DFT results

Task: estimate the HSE06 result for Zn₃Al₆SiP₄Se₈ (I-4).
Answer: calculated smallest direct gap 2.41 eV and calculated fundamental gap including spin–orbit effects 2.33 eV

Q: What does r2SCAN give for the (010) face of Y₁₂Co₅Al (Immm) (remark: on (010), next to Y)?
A: The CH₄ dissociation barrier relative to the adsorbed molecule at the r2SCAN level is 0.72 eV, the Ea(CH₄(g) dissociative adsorption, r2SCAN) is 0.59 eV and the transition-state (TS) energy for CH₄ splitting at the r2SCAN level is 0.59 eV.

Q: What does r2SCAN give for Fe₂₀Ga₃B₆ (Fm-3m)?
A: The mass density is 7.48 g/cm^3, the energy above the convex hull of competing phases is 53 meV per atom, the E_coh is 4.94 eV atom⁻¹ and the electronic DOS g(EF) is 0.44 per eV per atom.

Q: What does a learned potential (on structures that it relaxed and DFT didn't) give for SrCaMn₂O₆ (Pmn2₁) (ion: H, by: interstitial, directions: 3)?
A: The MLIP hydrogen interstitial migration energy for three-dimensional diffusion is 0.61 eV.

Q: What does r2SCAN give for SrCuSi (P2₁/c)?
A: The ΔEf is -0.36 eV atom⁻¹.

Task: estimate the r2SCAN result for Sm₃Au₃Sb₄ (I-43d).
Answer: bulk elastic modulus 85 GPa

Task: estimate the r2SCAN+rVV10 result for Sr₄Th₃Sn₂As₈ (R-3m).
Answer: bulk elastic modulus 58 GPa

Task: estimate the r2SCAN+rVV10 result for Ba₂Si₂P (Fmmm).
Answer: mass density 3.99 g/cm^3, energy above the convex hull of competing phases 91 meV per atom, E_coh 4.26 eV atom⁻¹ and electronic DOS g(EF) 0.25 per eV per atom

Task: estimate the r2SCAN+rVV10 result for the (10-17) surface of CsZrTe2 (R-3m).
Answer: surface energy per unit area 0.42 J/m2

Q: What does r2SCAN+U give for the (01-12) face of NiHf(BO₃)₂ (R-3)?
A: The E_vac − E_VBM is 7.95 eV.

Task: estimate the r2SCAN+rVV10 result for KInSe (Cmcm).
Answer: calculated band gap 0.25 eV

Q: What does r2SCAN+rVV10 give for Ag₂MgSiSe₃S (Cm)?
A: The magnetization M is 0.00 μB per atom.

Q: What does r2SCAN give for KBa₇Bi₃Se₃ (R3)?
A: The bulk elastic modulus is 27 GPa.

Q: What does r2SCAN give for Mn₆Fe₄Ge₅Si (Cm)?
A: The site magnetic moment (max.) is 3.51 μ_B, the saturation magnetic polarisation Js is 0.00 T, the Fermi-level spin polarization magnitude is 0.00 % and the magnetic energy difference ΔE = E_other − EFM (lowest-energy other order) is -28 meV per magnetic atom.

Task: estimate the r2SCAN result for NiZn₂ (Cmm2).
Answer: mass density 8.53 g/cm^3, energy above the convex hull of competing phases 42 meV per atom, E_coh 2.71 eV atom⁻¹ and electronic DOS g(EF) 0.28 per eV per atom

Q: What does HSEsol give for SiC (Pnnm)?
A: The V/N is 10.3 Å^3/atom.
Experimentally, SiC (24-layer polytype, R3m) has a volume of 10.37 Å³/atom (diffraction).

Task: estimate the r2SCAN+rVV10 result for the (11-20) face of YInP₂ (P3m1).
Answer: surface energy per unit area 0.94 J/m2

Task: estimate the r2SCAN result for NaWO₃ (P4/mbm).
Answer: V/N 11.5 Å^3/atom
Measurements on NaWO3 (Pm-3m) find a volume of 11.41 Å³/atom (diffraction).

Task: estimate the r2SCAN result for NaBaB₆Se (C222₁).
Answer: V/N 14.8 Å^3/atom

Q: What does r2SCAN give for Sc₆HfNb₅O₂₄ (P-1)?
A: The V/N is 11.8 Å^3/atom.

Task: estimate the r2SCAN result for Y₅HfN₆ (C2/m).
Answer: mass density 6.99 g/cm^3, energy above the convex hull of competing phases -14 meV per atom, E_coh 6.62 eV atom⁻¹ and electronic DOS g(EF) 0.12 per eV per atom

Task: estimate the r2SCAN result for hydrogen in an interstitial position in NbCoSn half-Heusler.
Answer: binding energy of an extra hydrogen atom to the host lattice -1.04 eV, ΔV on adding one H atom 3.1 Å^3 and change in total magnetic moment of the cell on adding one H atom 0.00 μ_B

Task: estimate the r2SCAN result for Ba3Cu2O5 (Immm).
Answer: elastic shear modulus 47 GPa and Young's modulus E 120 GPa

Task: estimate the r2SCAN result for MgGa2SiP4 (I-42m).
Answer: V/N 20.6 Å^3/atom

Task: estimate the r2SCAN result for YGeTe₃ (P-31m).
Answer: V/N 35.5 Å^3/atom

Q: What does the study of doping limits (r2SCAN, against HSE06's band edges) give for Na2SnO3 (C2/c)?
A: The n-type doping limit below the CBM is -0.53 eV.

Task: estimate the HSE06 result for NaSnI3 (Pnma).
Answer: ΔEf -0.85 eV atom⁻¹

Q: What does r2SCAN give for the (310) face of Nb₅Se₄ (I4/m)?
A: The surface energy per unit area is 0.68 J/m2.

Task: estimate the RPBE against the same mixture relaxed again result for RaZn₇Sc₁₆O₃₂ (P-43m) (compare: mixture).
Answer: energy above the competing-phase mixture (RPBE) 44 meV per atom

Q: What does r2SCAN give for AcSBr (R-3m)?
A: The elastic shear modulus is 17 GPa and the Young's modulus E is 43 GPa.

Task: estimate the r2SCAN result for MnNb₁₁As₂Te₁₄ (Pm).
Answer: bulk elastic modulus 56 GPa

Q: What does r2SCAN give for ferroelectric LiNbO3 (R3c)?
A: The V/N is 10.6 Å^3/atom.
Experimentally, it has a volume of 10.63 Å³/atom (293 K, diffraction).